First-principles data

monoclinic Ga3SiCN3 (space group Pm), neutral carbon vacancy (V_C), supercell size: 32 atoms by HSE06 hybrid DFT → calculated largest eigenvalue gap in the neighborhood of the Fermi level 1.698 eV, calculated gap between the highest occupied and lowest unoccupied levels 0.732 eV, total spin magnetic moment of the cell 2 Bohr magnetons, maximum local spin moment 0.103 Bohr magnetons
orthorhombic BiSbTe3 (space group Pmn2_1), lead-for-bismuth substitution (Pb_Bi) (6-fold site), substitution level 1/8 by HSE06+D3(BJ) → calculated largest eigenvalue gap in the neighborhood of the Fermi level 0.725 eV, calculated gap between the highest occupied and lowest unoccupied levels 0.000 eV
orthorhombic Te2Br (ditellurium bromide) (space group Pnma), chlorine-for-bromine substitution (Cl_Br) (site 2 of 2), substitution level 1/16 by r²SCAN+D3(BJ) → calculated largest eigenvalue gap in the neighborhood of the Fermi level 0.496 eV, calculated gap between the highest occupied and lowest unoccupied levels 0.496 eV; vs observed: undoped Te2Br (phase not stated): band gap = 0.6 eV (single crystal, electrical conductivity vs temperature)
rhombohedral Pb2HfSnO6 (space group R3), neutral hafnium on the lead site (Hf_Pb) (site 1 of 2), supercell size: 30 atoms by HSE06 hybrid DFT → calculated largest eigenvalue gap in the neighborhood of the Fermi level 2.922 eV, calculated gap between the highest occupied and lowest unoccupied levels 2.922 eV
wurtzite cadmium sulfide (space group P6_3mc), zirconium-for-cadmium substitution (Zr_Cd), substitution level 1/18 by HSE06 hybrid DFT (remark: doubtful: the moment doesn't fit the electron count, so bands are partly filled on this k-mesh) → calculated largest eigenvalue gap in the neighborhood of the Fermi level 2.310 eV, calculated gap between the highest occupied and lowest unoccupied levels 0.000 eV, total spin magnetic moment of the cell 1.75 Bohr magnetons, maximum local spin moment 1.051 Bohr magnetons; vs observed: undoped CdS (P63mc): band gap = 2.42 eV
6H-zinc sulfide by r2SCAN meta-GGA → calculated largest eigenvalue gap in the neighborhood of the Fermi level 2.728 eV, calculated gap between the highest occupied and lowest unoccupied levels 2.728 eV; vs observed: band gap = 3.84 eV (6H)
stibnite Sb2S3 (space group Pnma) by LMBJ → calculated largest eigenvalue gap in the neighborhood of the Fermi level 1.726 eV, calculated gap between the highest occupied and lowest unoccupied levels 1.726 eV; vs observed: band gap = 1.78 eV (298 K, direct)
triclinic Sr4Hf3ZrO12 (space group P-1), nitrogen-for-oxygen substitution (N_O) (site 6 of 6), substitution level 1/24 by r²SCAN50 (remark: doubtful) → calculated largest eigenvalue gap in the neighborhood of the Fermi level 5.979 eV
MgSn3Zn4O8 (space group Pm) by rVV10 → calculated largest eigenvalue gap in the neighborhood of the Fermi level 1.786 eV, calculated gap between the highest occupied and lowest unoccupied levels 1.786 eV
tetragonal Cs2InCl5 (space group I4mm), neutral chlorine vacancy (V_Cl) (5-fold site), supercell size: 32 atoms by HSE06 hybrid DFT → calculated largest eigenvalue gap in the neighborhood of the Fermi level 2.511 eV, calculated gap between the highest occupied and lowest unoccupied levels 1.565 eV, total spin magnetic moment of the cell 1 Bohr magnetons, maximum local spin moment 0.342 Bohr magnetons
SrCu2Se2 (space group P-3m1) by HSE06 hybrid DFT → calculated largest eigenvalue gap in the neighborhood of the Fermi level 1.672 eV, calculated gap between the highest occupied and lowest unoccupied levels 1.672 eV
rhombohedral Cd5Zn3SSe7 (space group R3m) by DFT-LDA → calculated largest eigenvalue gap in the neighborhood of the Fermi level 0.337 eV, calculated gap between the highest occupied and lowest unoccupied levels 0.337 eV
paraelectric antimony sulfoiodide (space group Pnma), neutral iodine vacancy (V_I), supercell size: 24 atoms by vdW-DF3-opt1 → calculated largest eigenvalue gap in the neighborhood of the Fermi level 0.890 eV, calculated gap between the highest occupied and lowest unoccupied levels 0.000 eV; vs observed: undoped SbSI (paraelectric, Pnma): optical gap = 1.95 eV (300 K, optical absorption edge)
rhombohedral ordered Sc0.5Al0.5N (space group R3m), neutral nitrogen vacancy (V_N) (next to 3 Al and 1 Sc), supercell size: 32 atoms by r2SCAN meta-GGA (remark: doubtful: the moment doesn't fit the electron count, so bands are partly filled on this k-mesh) → calculated largest eigenvalue gap in the neighborhood of the Fermi level 0.999 eV, calculated gap between the highest occupied and lowest unoccupied levels 0.000 eV
trigonal LiSrCuF6 (space group P312), chlorine-for-fluorine substitution (Cl_F), substitution level 1/18 by DD-RSH-CAM (remark: doubtful) → calculated largest eigenvalue gap in the neighborhood of the Fermi level 6.170 eV
monoclinic In3Al3PAs5 (space group Pm) by DD-PBE0 → calculated largest eigenvalue gap in the neighborhood of the Fermi level 1.223 eV, calculated gap between the highest occupied and lowest unoccupied levels 1.223 eV